Calculated properties

compound, space group, case, measured, theory, atomic volume [A^3/atom]
ordered TiGe0.5Si1.5, #21, "ε_[001] = +1.2%, uniaxial", -, PBE, 14.8
Cu5 Ti3 W2, #156, P = 10 GPa, -, EAM (force field), 14.1
Al1 As1 N3 Sb3, #156, -, -, PBEsol, 17.7
As2 B5 Ga1 N4, #156, -, -, rev-vdW-DF2, 11.4
cubic perovskite lead titanate, -, Pmmm initial structure, "PbTiO3 (P4mm): volume 12.68 Å³/atom (298 K, diffraction)", LDA+U, 11.9
ordered MoSe1.25S0.75, #8, "ε_[010] = +1%, uniaxial", -, r²SCAN+D3(BJ), 19.7
La1 O2 Ta1 Te2, #166, -, -, PBEsol, 19.6
zirconium silicate, #216, -, ZrSiO4 (I41/amd): volume 10.94 Å³/atom (diffraction), PBE, 23.8
Ga6 N8 Si1 Zn1, #6, P = 9 GPa, -, PBEsol, 10.6
WHfSe4, Pmn21, -, -, rev-vdW-DF2, 22.4
platinum disulfide, #164, -, volume 18.26 Å³/atom (diffraction), GFN1-xTB (tight binding), 16.1
B3 Fe17 Tm2, #166, -, -, PBE, 12.3
Al1 Co4 O8 Si1, #216, -, -, PBE, 9.9
zirconium diselenide, #225, -, -, SevenNet-l3i5 (machine-learned potential), 24.4
CuAu-ordered Ga0.5Al0.5N, -, -, -, PBE+D3(BJ), 11.0
As1 Cd2 Mg1 P1, #156, -, -, PBEsol, 20.9
InAl2P3, Pmm2, -, -, PBE, 22.5
Be1 La2 Sb2 Te1, #187, P = 6 GPa, -, r²SCAN+SOC, 34.1
Mg1 O2 Sn1, #99, P = 2 GPa, -, r²SCAN+D3(BJ), 16.0
Ag2 Cu1 Sn1, #25, "(010) biaxial strain, ε = +2%", -, PET-OMAD-S (machine-learned potential), 17.0
rutile-type nickel fluoride, -, -, volume 11.11 Å³/atom (diffraction), PBE, 11.5
Mo2 Ta1 W1, #10, "(001) biaxial strain, ε = +2%", -, RPBE, 17.0
ZrSnSe4, C2/m, +1% uniaxial strain along [001], -, r²SCAN+D3(BJ), 26.2
lautite (CuAsS), Pnma, -, "volume 19.35 Å³/atom (298 K, diffraction)", PBE, 20.1
ordered Ti0.6Zr0.4N, #166, -, -, PET-OMat-S (machine-learned potential), 10.6
CaMgAsCl, Pmm2, -, -, LDA, 22.5
HfPtSe4, C2/m, -, -, r²SCAN+D3(BJ), 23.7
Ge2SeTe, Cm, -2% biaxial strain in the (010) plane, -, r2SCAN, 25.0
cubic perovskite lanthanum aluminate, -, "(001) biaxial strain, ε = +1.5%", unstrained LaAlO3 (Pm-3m): volume 11.08 Å³/atom (diffraction), MACE-MPA-0+D3(BJ) (machine-learned potential), 11.1
Ni1 Ru2, #129, -, -, MACE-MPA-0 (machine-learned potential), 13.1
Cd3STe2, Cm, -1.2% biaxial strain in the (001) plane, -, Stillinger-Weber (force field), 30.2
cubic BaMoO3, -, -, -, PBEsol, 12.9